Computed values

With DFT (PBEsol), we obtain for KMgBi in P4/nmm (remark: without LO-TO splitting) a highest-frequency Γ mode without LO–TO splitting of 249 cm^-1.
Calculations on Sc$_3$InN$_4$ in Pm$\bar{3}$m with DFT (PBE) yield a ν$_H$ of 0.219, a longitudinal sound velocity v$_l$ (polycrystalline) of 8.241 km/s, an aggregate shear-wave velocity V$_S$ of 4.942 km/s and a Θ$_D$ (elastic) of 713.3 K.
Calculations on chalcopyrite ZnSnAs$_2$ with DFT (PBEsol) yield a temperature of fusion (T$_{fus}$) of 758.1 K. In experiments on it, the melting point is 775 °C.
With PW91, we obtain for Y$_2$TaNbO$_8$ in C2 a ΔE$_f$ of -3.4 eV atom⁻¹.
Calculations on BaPbRu2O6 in P4/mmm with DFT (PBE) (remark: doubtful) yield a near-Fermi-level density of states (DOS, window half-width ≈ 0.2 eV) of 0.498 states/eV per atom and a largest on-site spin moment of 1.263 μ_B.
With DFT (PBEsol), we obtain for Na$_3$NbS$_4$ in P$\bar{4}$3m (remark: without LO-TO splitting) a highest-frequency Γ mode without LO–TO splitting of 441 cm^-1.
With DFT (PBE), we obtain for VCoSi in Pnma ((001) in-plane biaxial strain of +1%) a maximum first-shell bond length around cobalt of 2.292 Å and an ε$_⊥$ (normal to the (001) plane) of -0.736 %.
Calculations on AuCu3-type YIn$_3$ with DFT (PBE) yield a bulk modulus of 54 GPa.
Calculations on TiMoCo2 in Fm-3m with DFT (PBE) yield a ΔE$_f$ of -0.1 eV atom⁻¹.
With PW91, we obtain for zinc-blende CuI a mean atomic volume of 28 A^3/atom. As measured, CuI (F-43m) has a volume of 29.08 Å³/atom (diffraction).
With DFT (LDA), we obtain for κ-Fe$_3$AlC in Pm$\bar{3}$m (remark: doubtful: it includes the strain energy of another functional's geometry) a ΔE$_f$ of -0.2 eV atom⁻¹.
With DFT (PBEsol), we obtain for Pd$_4$Se in P$\bar{4}$2$_1$c (+1.5% [001] uniaxial strain, lateral dimensions fixed) a near-Fermi-level density of states (DOS, window half-width ≈ 0.2 eV) of 0.468 states/eV per atom, an E$_{strain}$ of 1.738 meV per atom and a uniaxial normal stress (compression negative) of 2.831 GPa.
Calculations on Si3C2Ge in P3m1 with PET-OMat-S (machine-learned potential) (remark: doubtful: it includes the strain energy of another functional's geometry) yield a ΔE$_f$ of 0.1 eV atom⁻¹.
With DFT (PBE), we obtain for Ru3IrO8 in C2/m (remark: doubtful: it includes the strain energy of another functional's geometry) a ΔE$_f$ of -1.0 eV atom⁻¹.
With PET-MAD-S 1.6 (machine-learned potential), we obtain for Sn2CGe in R3m (remark: without LO-TO splitting) a highest-frequency Γ mode without LO–TO splitting of 590 cm^-1.
With DFT (PBE), we obtain for PdNiSi2 in P21/m a mean atomic volume of 14 A^3/atom.